First-principles data

The (001) surface of BiCuPtS3 (P212121) (ending in Cu over 2 S, from the bulk band edges) was studied in hybrid DFT (HSE06), where its electron affinity equals 4.26 eV.
Within r2SCAN with HSE06 band edges, V_Y in O6ScY3 (R-3) is found to have a unpaired electrons (charge +1) of 0.00, a unpaired electrons (charge 0) of 1, a unpaired electrons (charge -1) of 0.00, a unpaired electrons (charge -2) of 1 and a unpaired electrons (charge -3) of 0.00.
Within r2SCAN+U, NiO6RuSr(11-1) (C2) (outermost layer 0.5 O (out of 2 O), subsurface 2 O and Ni, from the bulk band edges) is found to have an electron affinity of 5.58 eV.
Cu5Zr(100) (F-43m) (outermost layer 2 Cu, subsurface Zr) was studied in DFT (r2SCAN), where its work function equals 4.55 eV.
Within r2SCAN with HSE06 band edges, V_Si in AsBePSi (I2_12_12_1) (remark: further charges may be stable) is found to have a transition level above valence band (+2/+1) of 0.19 eV, a transition level below conduction band (+2/+1) of 1.33 eV, a transition level above valence band (+1/0) of 0.69 eV and a transition level below conduction band (+1/0) of 0.84 eV.
CaF12Sb2 (C2) was studied in r2SCAN+rVV10, where its layer electron affinity equals 5.26 eV, its layer thickness between outermost nuclei equals 7.07 Å, its layer spacing in the crystal equals 9.43 Å and its shortest contact between layers equals 2.81 Å.
Hg_Cd in CdHg2MgTe4 (I-42m) (in the growth that favours it most) was studied in r2SCAN+rVV10 with HSE06 band edges, where its formation energy with Fermi level in mid gap equals 0.01 eV.
Within r2SCAN with HSE06 band edges, V_Cu in wurtz-stannite CdCu2S4Sn is found to have a transition level above valence band (0/-1) of 0.07 eV and a transition level below conduction band (0/-1) of 1.06 eV.
Within hybrid DFT (HSE06), Al_Zn in CdTe2Zn (P3m1) is found to have a transition level above valence band (+1/0) of 1.67 eV and a transition level below conduction band (+1/0) of 0.02 eV.
Within DFT (r2SCAN), CGeV3(010) (Cmcm) (outermost layer Ge, subsurface 2 V) is found to have a tensile surface stress averaged over directions of 1.1 N/m.
Within r2SCAN with HSE06 band edges, Pb_Bi in AgBiS2 (R-3m) is found to have a transition level above valence band (0/-1) of 0.00 eV and a transition level below conduction band (0/-1) of 1.11 eV.
Within hybrid DFT (HSE06), Hg3MgS4(110) (P-43m) (outermost layer a half layer of Hg2S2, subsurface MgHgS2, from the bulk band edges) is found to have an electron affinity of 6.13 eV.
Within DFT (r2SCAN), Al3Mo (C2/m) is found to have a volume of 15.0 Å³/atom. In experiments on Al3Mo (Cm), the volume is 15.11 Å³/atom (diffraction).
AsGaO4(011) (C222_1) (outermost layer a half layer of O, subsurface O, from the bulk band edges) was studied in DFT (r2SCAN), where its ionization potential equals 9.52 eV.
Within DFT (r2SCAN), the (010) surface of Ti2FeSi2 (C2/m) (ending in Ti2FeSi2 over Ti2FeSi2) is found to have an outer atoms move out from slab middle (Fe) of 0.15 Å.
The (V_O + N_O) complex in α-quartz GeO2 (P3_121) was studied in hybrid DFT (HSE06) (remark: N_O–v_O(+2) has rearranged away from the named sites; a lower state of N_O–v_O(+2) may be missing; N_O–v_O(+1) has rearranged away from the named sites), where its transition level above valence band (+2/+1) equals 0.92 eV and its transition level below conduction band (+2/+1) equals 4.55 eV.
K_Ba in Ba2BiInSe5 (Cmc2_1) (site 4a at 0 0.13 0.37, in the growth that favours it most) was studied in r2SCAN+rVV10 with HSE06 band edges (remark: further charges may be stable), where its formation energy with Fermi level at valence band top (charge +1) equals 0.85 eV and its formation energy with Fermi level at valence band top (charge -1) equals 0.97 eV.
Within DFT (r2SCAN), a dilute Rh solute in Ti6C2O (P42/mnm) (remark: it replaces Ti) is found to have a heat of solution at saturation of 2.90 eV and a change of volume of -1.0 Å³ per solute atom.
The (V_Sc + F_O) complex in cubic O3Sc2 was studied in PBE0, where its binding energy (positive if they attract) (F_O(+1) + v_Sc(-3) → F_O–v_Sc(-2)) equals 1.38 eV.
Zn_i in CdS4Zn3 (P-43m) was studied in r2SCAN with HSE06 band edges (remark: further charges may be stable), where its transition level above valence band (+2/0) equals 2.62 eV and its transition level below conduction band (+2/0) equals 0.32 eV.
Within r2SCAN+rVV10, 3R-NbS2 (R3m) is found to have an energy above hull of 0.0 meV/atom and a density of 4.40 g/cm³. In experiments on it, the density is 4.4 g/cm³ (rhombohedral, 298 K).
Within DFT (r2SCAN), copper dissolved at low concentration in CHf2 (Fd-3m) (remark: it replaces C; with a chemical potential of -2.32 eV for the replaced atom) is found to have a heat of solution from its element of 2.74 eV.
The (0001) surface of SrSn3 (R-3m) (ending in Sr over 3 Sn) was studied in DFT (r2SCAN), where its tensile surface stress averaged over directions equals 0.5 N/m.
Within r2SCAN+rVV10, Cs3SbS4·H2O(010) (P2_1/c) (outermost layer a half layer of S, subsurface Cs, Cs, H, Cs, HO, 3 S, Sb, Sb, 3 S, HO, Cs, H, Cs, Cs and 2 S) is found to have a filled surface states above valence top of 0.29 eV and a tensile surface stress averaged over directions of 0.3 N/m.
The (010) surface of CoCl2·H2O (Pna21) (ending in H over O) was studied in r2SCAN+U+rVV10, where its filled surface states above valence top equals 0.15 eV and its tensile surface stress averaged over directions equals 0.1 N/m.
Copper dissolved at low concentration in AlCoMn2 (F-43m) was studied in DFT (r2SCAN) (remark: it replaces Co), where its heat of solution at saturation equals 0.13 eV and its change of volume equals 4.9 Å³ per solute atom.
As2Cu4K(10-11) (R-3m) (outermost layer Cu, subsurface Cu) was studied in DFT (r2SCAN), where its work function equals 3.87 eV.
Cl_O in Lu2O6W (P2_12_12_1) (site 4a at 0.18 0.64 0.82) was studied in r2SCAN with HSE06 band edges, where its zero phonon line (hole capture at charge 0) equals 3.92 eV, its relaxation energy (hole capture at charge 0) equals 0.97 eV, its mean phonon energy (hole capture at charge 0) equals 75 meV, its lower bound on the Huang Rhys factor (hole capture at charge 0) equals 12.9, its classical barrier to nonradiative capture (hole capture at charge 0) equals 2.25 eV and its emission peak if radiative (hole capture at charge 0) equals 2.95 eV.
At2HLa (P6_3/mmc) was studied in r2SCAN+rVV10, where its layer thickness between outermost nuclei equals 4.56 Å, its layer strain when freed equals 0.0 %, its layer spacing in the crystal equals 8.02 Å and its shortest contact between layers equals 4.25 Å.
Within hybrid DFT (HSE06), Y vacancy in LaY3O6 (C2) (site 4c at 0.25 0.03 0.53) is found to have a transition level above valence band (+3/+2) of 0.75 eV and a transition level below conduction band (+3/+2) of 4.44 eV.
Within r2SCAN+rVV10 with HSE06 band edges, Sn_Bi in BiIn3S4 (Cc) (in the growth that favours it most) is found to have a formation energy with Fermi level at valence band top (charge +3) of -1.65 eV, a formation energy with Fermi level at valence band top (charge +2) of -1.00 eV, a formation energy with Fermi level at valence band top (charge +1) of -0.68 eV and a formation energy with Fermi level at valence band top (charge -1) of 1.43 eV.
Within hybrid DFT (HSE06), the (110) surface of KGdW2O8 (C2/c) (ending in 3 O over W2O2, from the bulk band edges) is found to have an electron affinity of 2.46 eV.